Q: What does PET-MAD-S 1.6 (machine-learned potential) give for Mo at the Ta position (Mo_Ta) (site 2 of 2) in Ta3Ti2VC6 (P-1, #2) (1 in 6)?
A: The substitution energy is 1.44 eV.

Q: What does HSE06 give for the (1 0 0) Pb3O4 surface (Pbam, #55) (6.8 Å film)?
A: The calculated minimum direct band gap is 2.975 eV.

Q: What does HISS give for the (100) surface of BaRh2Zn2 (I4/mmm) (9.0 Å film) (remark: doubtful: it includes the strain energy of another functional's geometry)?
A: The specific surface energy is 1.12 J m⁻².

Q: What does LDA give for the (110) surface of RbIO3 (Pmn21) (10.9 Å film) (remark: doubtful: it includes the strain energy of another functional's geometry)?
A: The specific surface energy is 0.37 J m⁻².

Task: estimate the r²SCAN result for BeSb2 (C2/c, #15).
Answer: calculated largest energy gap near the Fermi level 0.343 eV and calculated E_gap (HOMO-LUMO) 0.343 eV

Task: estimate the HSE06 result for the (11-20) La5As4Bi surface (R-3m, #166) (4.4 Å film).
Answer: calculated minimum direct band gap 1.377 eV

Task: estimate the HSE06 result for the (1 0 0) ZrRhAg2 surface (I4/mmm, #139) (3.8 Å film).
Answer: calculated E_gap 0.00 eV

Q: What does MACE-MPA-0 (machine-learned potential) give for the (0 1 0) SrHN surface (Cmcm, #63) (12.6 Å film)?
A: The specific surface energy is 0.59 J m⁻².

Q: What does HSEsol give for CaY3Bi4 (P2/c, #13)?
A: The calculated E_gap is 0.00 eV.

Q: What does HSE06 give for Cu substituting for Sn in Ta3Sn (Pm-3n) (1 in 8)?
A: The substitution energy is 2.00 eV.

Task: estimate the r²SCAN result for CaGe4O9 (C2, #5).
Answer: electron band mass 0.36 m0

Task: estimate the r²SCAN result for Zr at the Mn position (ZrMn) in MnAl (Pm-3m, #221) (1 in 16) (remark: doubtful).
Answer: total spin magnetic moment of the cell 50.12 μB

Task: estimate the MS1 result for NbW3 (Fm-3m, #225).
Answer: mean density of states in a window of roughly ±0.4 eV centred on EF 0.404 states/eV per atom

Q: What does r²SCAN give for a neutral vacancy on the Br sublattice (VBr) (site 1 of 2) in NaSr2InBr6 (R3, #146) (30-atom cell, from the pure elements)?
A: The defect formation enthalpy ΔHf is 4.09 eV.

Task: estimate the LDA result for the (0 1 0) ordered In0.5Al0.5S surface (Ima2, #46) (13.5 Å film).
Answer: ionization potential 5.02 eV

Q: What does LDA give for the (11-20) MgPb2S2Se surface (P3m1, #156) (10.1 Å film) (remark: doubtful: it includes the strain energy of another functional's geometry)?
A: The specific surface energy is 0.60 J m⁻².

Task: estimate the PBEsol result for the (110) surface of MgPd2Ga (Fm-3m) (6.5 Å film) (remark: doubtful).
Answer: electron work function 4.40 eV

Task: estimate the r²SCAN result for the (010) surface of Rb2Cd2OSe2 (C2/m) (6.4 Å film).
Answer: ionization potential 4.65 eV

Q: What does r²SCAN give for the (11-20) surface of FeCoNi2 (P-3m1) (7.4 Å film)?
A: The mean density of states in a window of roughly ±0.2 eV centred on EF is 0.988 states/eV per atom, the spin polarization near the Fermi level is -66.70 % and the largest local magnetic moment (spin contribution) is 3.249 μB.

Task: estimate the PBEsol result for DyCd2 (P6/mmm, #191).
Answer: mean density of states in a window of roughly ±0.2 eV centred on EF 2.674 states/eV per atom, mean Fermi velocity ⟨vF⟩ 1.320 10⁵ m/s, spin polarization near the Fermi level -75.88 % and largest local magnetic moment (spin contribution) 4.655 μB

Q: What does EV93 give for the (0 1 0) SrO3 surface (Aea2, #41) (12.9 Å film)?
A: The calculated minimum direct band gap is 2.335 eV.

Task: estimate the HISS result for the (1 0 0) Hf4AlP surface (I422, #97) (9.8 Å film).
Answer: electron work function 3.08 eV

Task: estimate the HSE06 result for the (1 0 0) ordered GaAs0.5Sb0.5 surface (Pmn21, #31) (10.4 Å film).
Answer: calculated E_gap 1.22 eV
When bulk GaAs0.5Sb0.5 (alloy, F-43m) is measured, the band gap is 0.81 eV.

Task: estimate the EAM (force field) result for TaW7 (P-4m2).
Answer: Voigt–Reuss–Hill shear modulus 125.2 GPa, Young's modulus (Voigt–Reuss–Hill average) 323.5 GPa, maximum zone-centre phonon frequency ω_max of the modelled cell 273.6 cm^-1, mixing enthalpy (reference states: Ta and W, both in space group Pm-3n) -16.70 meV per atom, νH 0.292 and aggregate compressional wave velocity VP 4.847 km/s

Q: What does PBEsol give for MnRu5Al10 (I4mm)?
A: The calculated E_gap is 0.00 eV.

Q: What does r²SCAN give for a neutral vacancy on the N sublattice (VN) in OsCd2C6N6 (P-31m, #162) (30-atom cell)?
A: The mean radial displacement of the defect's first coordination shell (positive outward) is -0.386 Å and the maximum change in position of a host atom is 0.509 Å.

Q: What does r²SCAN give for Nb4CoPtAl6 (P-3m1, #164)?
A: The mean density of states in a window of roughly ±0.4 eV centred on EF is 0.544 states/eV per atom and the E_mix (ref. Nb2CoAl3 and Nb2PtAl3, both P63/mmc) is -1.235 meV per atom.

Task: estimate the v2-sregTM result for Ca4PdAu2Ag (R-3m).
Answer: mean density of states in a window of roughly ±0.4 eV centred on EF 0.545 states/eV per atom

Task: estimate the DD-RSH-CAM result for W at the Mo position (WMo) in BaMoO4 (I41/amd, #141) (1 in 8).
Answer: calculated largest energy gap near the Fermi level 7.783 eV and calculated E_gap (HOMO-LUMO) 7.783 eV
In the lab, BaMoO4 (I41/a) shows an optical gap of 4.43 eV (at an unstated temperature, by optical absorption, on a single crystal).

Q: What does HSE06 give for Al at the Ni position (AlNi) in Ni2Si3 (P63/mmc, #194) (1 in 12)?
A: The substitution energy is 1.84 eV.

Q: What does SevenNet-0 (machine-learned potential) give for a neutral Sb self-interstitial (Sb_i) in Ti5In2Sb (I4/mmm, #139) (32-atom cell, from the pure elements)?
A: The defect formation enthalpy ΔHf is 2.34 eV.

Task: estimate the WC result for the (1 0 0) PdCuGa surface (I4mm, #107) (7.7 Å film).
Answer: mean density of states in a window of roughly ±0.2 eV centred on EF 0.497 states/eV per atom